GGA-PBEsol predicts that cubic ZrO2 (space group Fm-3m) has a calculated lowest direct bandgap of 3.774 eV. In experiments on ZrO2 (monoclinic, P21/c), the smallest direct gap is 5.3 eV (electron energy loss spectroscopy). PBE0@PBE predicts that NbLi6AsO8 (space group P2, No. 3) (+1% strain applied along the [010] axis) has a calculated lowest direct bandgap of 6.069 eV.